First-principles data

As measured, NaIO2F2 (Cmcm) has a = 6.929, b = 7.274, c = 7.35 Å (293 K, diffraction, on the paper's own axes). We ran DFT-r2SCAN on NaIO2F2 (space group Cmcm) and found that its lattice constant a is 6.941 angstrom, its unit-cell parameter b is 7.249 angstrom and its unit-cell parameter c is 7.302 angstrom.
When antimony at the sulfur position (SbS) (site 5 of 5) in Mo4S5Se3 (space group P3m1) (sublattice concentration 1/15) is calculated with DFT-PBE (remark: doubtful: the moment doesn't fit the electron count, so bands are partly filled on this k-mesh), the net spin magnetisation per cell is 0.691 μ_B and the largest on-site spin moment is 0.168 μ_B.
We ran HSEsol on a slab model of the (110) surface of ScAlN2 (approximately 8 Å thick, {100} in cubic notation, with lutetium replacing the outermost scandium) and found that its CBM depth below vacuum is 1.51 eV.
When the (11-20) surface of MgZnTe2 (space group R3m) (thickness t = 4.4 Å) is calculated with DFT-PBEsol, the ionisation energy is 5.69 eV.